DFT results

Compound, Symmetry, System, Method, Remark, Result, measured
Ga4PAs3, Cm, -, PET-MAD-S 1.6 (machine-learned potential), -, ΔHf -0.5 eV per atom, -
WMoNi5Ir, Amm2, on the lattice of WMoRu5Ir, PBEsol, -, N(E) within ~0.2 eV of EF 1.022 states/eV per atom, -
CoNi2Pd2, R3m, -, vdW-DF, -, N(E) within ~0.2 eV of EF 1.317 states/eV per atom; spin polarisation near the Fermi level -73.63 %; max. atomic spin moment ms 1.775 Bohr magnetons, -
Cd2SeTe, P3m1, at 4 GPa, LDA, -, wavenumber of the lowest-lying optical phonon at the Brillouin zone centre (negative if imaginary) 10.54 cm-1, -
B2NP, P-6m2, at 4 GPa, r2SCAN+D3(BJ), -, hole effective mass (harmonic mean over directions) 0.107 m_e, -
Nb2AsP, Imm2, +1.6% biaxial strain in the (001) plane, vdW-DF-C09, doubtful, N(E) within ~0.2 eV of EF 0.180 states/eV per atom; ⟨vF⟩ 3.170 10⁵ m/s, -
RhCo6, Cmcm, -, PBEsol, -, atomic volume 12 Å³/atom, -
NbNiSi2, Pmm2, -, PBEsol, -, atomic volume 14 Å³/atom, -
wurtzite GaP, P63mc, "+1.5% biaxial strain in the (0001) plane, other dimensions held", GFN1-xTB (tight binding), -, ΔE vs. the undeformed cell 5.211 meV atom⁻¹; mean biaxial stress (tension positive) 2.384 GPa, -
Sn3Se2Te, I4/mmm, -, PET-OMat-S (machine-learned potential), -, ΔHf -0.4 eV per atom, -
NiAs-type CrTe, -, -3% biaxial strain in the (0001) plane, SevenNet-0 (machine-learned potential), -, atomic volume 23 Å³/atom, unstrained CrTe (P63/mmc): volume = 21.31 Å³/atom (diffraction)
In2TeS, P21/m, -, LDA, -, "density 6.068 g cm⁻³; mean NN distance 2.725 Å; lattice parameter a 7.904 Å; b-axis length 6.750 Å; length of lattice vector c 7.988 Å; ∠(a, c) of the conventional cell 90.88 degrees", -
hcp Ag, P63/mmc, +2.4% biaxial strain in the (10-10) plane, optB88-vdW, -, wavenumber of the lowest-lying optical phonon at the Brillouin zone centre (negative if imaginary) 45.98 cm-1, -
In2GaAlO6, R3, +2.4% biaxial strain in the (0001) plane, SevenNet-l3i5 (machine-learned potential), -, atomic volume 12 Å³/atom, -
Bi2SeTe2, -, sheet, PBEsol, -, wavenumber of the lowest-lying optical phonon at the Brillouin zone centre (negative if imaginary) 37.76 cm-1, -
KO4Cl, F-43m, at 1.5 GPa, SevenNet-0+D3(BJ) (machine-learned potential), -, atomic volume 16 Å³/atom, KO4Cl (F-43m) at ambient pressure: volume = 17.37 Å³/atom (diffraction)
W2TiSnS8, P-6m2, -, r2SCAN+rVV10, -, N(E) within ~0.4 eV of EF 0.195 states/eV per atom, -
Cu2InAlO4, C2/m, -0.5% biaxial strain in the (010) plane, PBEsol, -, theoretical minimum direct band gap 1.189 eV, -
CoNi3Si8, Cmmm, -2% uniaxial strain along [001], PBE, -, lattice parameter a 7.643 Å; b-axis length 10.93 Å; length of lattice vector c 3.754 Å; density 4.868 g cm⁻³; mean NN distance 2.320 Å; shortest Si nearest-neighbour distance 2.307 Å, -
PdAuPb4Sb4, C222, -, PBE, -, N(E) within ~0.2 eV of EF 0.503 states/eV per atom, -
In5Ga3Se5S3, Pm, +3% biaxial strain in the (001) plane, r2SCAN+D3(BJ), -, atomic volume 27 Å³/atom, -
Sn3SSe2, Cmcm, -, PBE, doubtful: it includes the strain energy of another functional's geometry, energy relative to the ordered I4/mmm structure -0.733 meV atom⁻¹, -
La4O4SSe, P2/m, "+3.6% biaxial strain in the (001) plane, other dimensions held", PBEsol, -, mean NN distance 2.555 Å; shortest Se nearest-neighbour distance 3.127 Å; longest Se bond length in the first coordination shell 3.187 Å, -
Zr2P2ClBr, -, "2D sheet, -1% biaxial strain in its plane", AM05, -, ΔE vs. the undeformed cell 0.898 meV atom⁻¹; mean normal membrane stress (tension positive) -0.043 N/m, -
In2AlAs3, P3m1, -, PBEsol, without LO-TO splitting, highest optical phonon frequency at Γ 349 cm-1, -
La2S3, Pnma, +0.5% biaxial strain in the (001) plane, LDA, -, ΔE vs. the undeformed cell 0.373 meV atom⁻¹; mean biaxial stress (tension positive) 0.726 GPa, -
CeAg2Ga2, I4/mmm, on the lattice of CeIr2Ga2, LDA, -, max. atomic spin moment ms 0.352 Bohr magnetons, -
AlB2-type VB2, P6/mmm, -1.6% uniaxial strain along [1-100], PBE, -, atomic volume 8 Å³/atom, unstrained VB2 (P6/mmm): volume = 7.82 Å³/atom (diffraction)
PdAuSn8, C222, -, LDA, doubtful: it includes the strain energy of another functional's geometry, ΔHf -0.2 eV per atom, -
WMo5N6, C2/m, +2.25% shear strain between [100] and [001], WC, -, theoretical VBM–CBM gap 0.0 eV, -
W5Ge3, P63/mcm, "+1% biaxial strain in the (10-10) plane, other dimensions held", PBEsol, -, theoretical VBM–CBM gap 0.0 eV, -
PCl3, R-3, at 1 GPa, LDA, doubtful: it relaxed to a cell whose proportions differ from the given one's by over 8%, atomic volume 24 Å³/atom, -